optB86b-vdW predicts that triclinic Fe$_{2}$B$_{2}$O$_{5}$ (P$\bar{1}$, triclinic) has a μ$_{spin}$(Fe) of 3.36 μ_B.

When Ca2Fe2O5 (Pnma) is measured, the ordered moment is 4.5 μB (for Fe, 4.2 K). r2SCAN+U predicts that srebrodolskite (Ca$_{2}$Fe$_{2}$O$_{5}$) has a μ$_{spin}$(Fe) of 3.89 μ_B.

Experiment gives FePS3 (C2/m) an ordered moment of 4.52 μB (monoclinic layered, single crystal, for Fe, 2 K, single-crystal neutron diffraction). r2SCAN with its own U and V gives monoclinic FePS$_{3}$ (C2/m, monoclinic) (using the r2SCAN-rVV10 relaxed structure) a μ$_{spin}$(Fe) of 3.60 μ_B.

In the lab, Fe3O4 (Fd-3m) shows an ordered moment of 3.82 μB (for Fe, A site, polarized neutron diffraction). vdW-DF3-opt2 gives magnetite (Fe$_{3}$O$_{4}$) a μ$_{spin}$(Fe) of 3.35 μ_B.

optB86b-vdW gives Fe2(SeO3)3 (P63/m) a μ$_{spin}$(Fe) of 3.63 μ_B.

In the lab, Cs2NaFeCl6 (Fm-3m) shows an ordered moment of 3.4 μB (for Fe, 1.5 K, neutron powder diffraction). PBEsol with its own U and V predicts that elpasolite Cs$_{2}$NaFeCl$_{6}$ (at the r2SCAN+U+rVV10 geometry) has a μ$_{spin}$(Fe) of 4.01 μ_B.

In the lab, LaFeO3 (Pnma) shows an ordered moment of 4.6 μB (for Fe). vdW-DF3-opt2 gives orthorhombic LaFeO$_{3}$ a μ$_{spin}$(Fe) of 2.42 μ_B.

Experimentally, Fe3Sn2 (R-3m) has an ordered moment of 2.02 μB (rhombohedral, for Fe, 4.2 K). r2SCAN+rVV10 predicts that kagome Fe$_{3}$Sn$_{2}$ has a μ$_{spin}$(Fe) of 2.59 μ_B.

In the lab, BaFe2Se3 (Pnma) shows an ordered moment of 2.8 μB (orthorhombic Pnma, powder, for Fe, neutron scattering). optB86b-vdW predicts that orthorhombic BaFe$_{2}$Se$_{3}$ (Pnma, orthorhombic) has a μ$_{spin}$(Fe) of 2.29 μ_B.

r2SCAN+D4 predicts that tetragonal CuFeSe$_{2}$ (P$\bar{4}$2m, tetragonal) has a μ$_{spin}$(Fe) of 3.26 μ_B.

In the lab, NdFeO3 (Pnma) shows an ordered moment of 4.57 μB (for Fe, 43 K). PBE+D3 gives NdFeO$_{3}$ perovskite (remark: 4f moments left out) a μ$_{spin}$(Fe) of 3.54 μ_B.

In experiments on Fe3Al (Fm-3m), the ordered moment is 2.14 μB (D03, for Fe, the other Fe site, not Fe1). HSEsol gives D03 Fe$_{3}$Al a μ$_{spin}$(Fe) of 3.06 μ_B.

HSE06+D3 predicts that orthorhombic Fe$_{3}$Al$_{2}$Si$_{4}$ (Cmcm, orthorhombic) has a μ$_{spin}$(Fe) of 0.00 μ_B.

LAK gives cubic FeCr$_{2}$O$_{4}$ (Fd$\bar{3}$m, cubic) a μ$_{spin}$(Fe) of 3.32 μ_B and a μ$_{spin}$(Cr) of 2.48 μ_B.

DFT-r2SCAN predicts that CdFe$_{2}$O$_{4}$ spinel ferrite has a μ$_{spin}$(Fe) of 3.91 μ_B.

Experiment gives Fe3Si (Fm-3m) an ordered moment of 2.23 μB (DO3, for Fe, D site, 8 nearest Fe neighbours, neutron diffraction). vdW-DF2 gives cubic Fe$_{3}$Si (Fm$\bar{3}$m, cubic) a μ$_{spin}$(Fe) of 2.52 μ_B.

DFT-PBEsol predicts that Fe$_{3}$Al$_{2}$Si$_{3}$O$_{12}$ garnet has a μ$_{spin}$(Fe) of 3.44 μ_B.

When FeAl (Pm-3m) is measured, the ordered moment is 0 μB (for Fe). HSEsol predicts that CsCl-type FeAl has a μ$_{spin}$(Fe) of 2.73 μ_B.

In experiments on FeTiO3 (R-3), the ordered moment is 4 μB (ilmenite, for Fe). r2SCANh predicts that ilmenite (FeTiO$_{3}$) has a μ$_{spin}$(Fe) of 3.42 μ_B.

When FeCO3 (R-3c) is measured, the ordered moment is 5 μB (calcite type, for Fe, neutron diffraction). DFT-PBEsol predicts that calcite-type FeCO$_{3}$ has a μ$_{spin}$(Fe) of 3.32 μ_B.

revTPSS predicts that cubic FeAl$_{2}$O$_{4}$ (Fd$\bar{3}$m, cubic) has a μ$_{spin}$(Fe) of 3.17 μ_B.

In experiments on SmFeO3 (Pnma), the ordered moment is 3.692 μB (single crystal, for Fe, single-crystal neutron diffraction at 300 K). DFT-HSE06 gives orthoferrite SmFeO3 (Pnma) (remark: 4f moments left out) a μ$_{spin}$(Fe) of 3.98 μ_B.

In the lab, Fe4N (Pm-3m) shows an ordered moment of 2 μB (for Fe, face-centre site next to N, approximate). vdW-DF3-opt2 predicts that γ′-Fe$_{4}$N (Pm$\bar{3}$m, cubic) has a μ$_{spin}$(Fe) of 2.95 μ_B.

Experimentally, KFeO2 (Pbca) has an ordered moment of 3.91 μB (for Fe). r2SCAN+D3 gives orthorhombic KFeO$_{2}$ (Pbca, orthorhombic) a μ$_{spin}$(Fe) of 3.49 μ_B.